Calculations on NaK$_{2}$AgO$_{2}$ [I4/mmm, tetragonal] with DFT-PBEsol yield a static ε$_{r}$ of 10.4. With DFT-PBEsol, we obtain for potassium azide [R-3m, rhombohedral] a static ε$_{r}$ of 4.4. In experiments on KN3 (I4/mcm), the static permittivity is 6.9. With r²SCAN+D3(BJ), we obtain for InGaSb2O8 [P-1] a static ε$_{r}$ of 12.2. With DFT-r2SCAN, we obtain for KLuSe$_{2}$ [P-3m1, trigonal] a static ε$_{r}$ of 11.4. Calculations on Zn3CdIn2P2N8 [P1] with DFT-PBEsol (remark: doubtful) yield a static ε$_{r}$ of 11.6. Calculations on SrMg$_{2}$TeO$_{6}$ [R-3, rhombohedral] (at a pressure of 10 GPa) with DFT-PBEsol yield a static ε$_{r}$ of 11.0. Calculations on 2H-copper aluminum oxide [P6$_{3}$/mmc, hexagonal] with r²SCAN+D3(BJ)-ATM yield a static ε$_{r}$ of 9.0. Measurements on CuAlO2 (R-3m) find a static permittivity of 9.3 (single crystal, in the basal plane, infrared reflectance and fringe fit). Calculations on ordered ZrSi$_{0.5}$Ge$_{0.5}$O$_{4}$ [I-4m2, tetragonal] (+2% (110) biaxial strain) with DFT-r2SCAN yield a static ε$_{r}$ of 15.1. With DFT-PBEsol, we obtain for AgAlSiSe$_{4}$ [I-4, tetragonal] (under uniaxial strain of -1% in the [001] direction) a static ε$_{r}$ of 9.8. Calculations on ordered Ga$_{0.2}$Al$_{0.8}$N [Immm, orthorhombic] with DFT-PBEsol yield a static ε$_{r}$ of 22.1. With SOGGA, we obtain for SrLa$_{2}$S$_{2}$H$_{4}$ [I4/mmm, tetragonal] a static ε$_{r}$ of 14.2. Calculations on K$_{2}$SrSnTe$_{4}$ [I-42m, tetragonal] (under uniaxial strain of -1.5% in the [100] direction) with DFT-r2SCAN (remark: doubtful) yield a static ε$_{r}$ of 10.4. Calculations on MgSe$_{2}$ [Pnnm, orthorhombic] with DFT-PBEsol (remark: doubtful) yield a static ε$_{r}$ of 11.2. Calculations on Sr2TaNbF14 [Pm] (-1.5% biaxial strain in the (001) plane) with DFT-PBEsol yield a static ε$_{r}$ of 9.3. Calculations on thallium hexafluoroarsenate [R-3, rhombohedral] with DFT-r2SCAN yield a static ε$_{r}$ of 9.0. Calculations on 8H-zinc sulfide [P6$_{3}$mc, hexagonal] ((11-20)-plane biaxial strain: +1.6%, cell clamped out of plane) with DFT-r2SCAN yield a static ε$_{r}$ of 8.9. Measurements on unstrained ZnS (F-43m) find a static permittivity of 8.9 (300 K, oscillator fit to infrared reflectivity). With DFT-PBEsol, we obtain for MgAl$_{2}$GeN$_{4}$ [I-42m, tetragonal] a static ε$_{r}$ of 8.8. With r²SCAN+D3(BJ)-ATM, we obtain for ilmenite-type zinc metatitanate [R-3, rhombohedral] (under uniaxial strain of +0.75% in the [0001] direction) a static ε$_{r}$ of 24.0. Experiment gives unstrained ZnTiO3 (ilmenite, R-3) a static permittivity of 21 (ceramic, microwave, about 10 GHz). Calculations on ordered Cd$_{0.25}$Zn$_{0.75}$WO$_{4}$ [P2, monoclinic] (+2% (100) biaxial strain) with DFT-r2SCAN yield a static ε$_{r}$ of 19.7. With DFT-r2SCAN, we obtain for ordered Cs$_{0.5}$Rb$_{0.5}$NaTiO$_{3}$ [Amm2, orthorhombic] (under uniaxial strain of +3.6% in the [100] direction) a static ε$_{r}$ of 12.1. Calculations on fergusonite lanthanum niobate [C2/c, monoclinic] (-1% (010) biaxial strain) with DFT-r2SCAN yield a static ε$_{r}$ of 25.2. Experiment gives unstrained LaNbO4 (C2/c) a static permittivity of 19.3 (ceramic, microwave frequency). Calculations on Zn$_{2}$AsN$_{3}$ [Cmc2$_{1}$, orthorhombic] with r²SCAN+D4 yield a static ε$_{r}$ of 10.6. Calculations on Ca2LaTaO6 [R-3] (at 10 GPa) with DFT-PBEsol yield a static ε$_{r}$ of 33.1. Experimentally, Ca2LaTaO6 (P21/c) at ambient pressure has a static permittivity of 23 (ceramic, at microwave frequency). Calculations on LaLuY$_{2}$O$_{6}$ [Pm, monoclinic] (under uniaxial strain of -1% in the [100] direction) with DFT-r2SCAN yield a static ε$_{r}$ of 19.8.